{"formula": "Ga₂Se₂Te", "sg": "I4₁md, #109", "xc": "r2SCAN", "mean electron mass [m_e]": 0.40}
{"formula": "TaCo₂", "sg": "Fd3̄m, #227", "xc": "PBEsol", "energy of formation [eV/atom]": -0.26}
{"formula": "wolframite-type MgMoO₄", "xc": "PBEsol", "volume [Å³/atom]": 10.8, "experiment": "MgMoO4 (C2/m): volume 13.23 Å³/atom (293 K, diffraction)"}
{"formula": "Sr₂SiGeO₆", "sg": "Pmma, #51", "case": "2/2 SL", "xc": "r2SCAN", "calculated band gap [eV]": 1.70}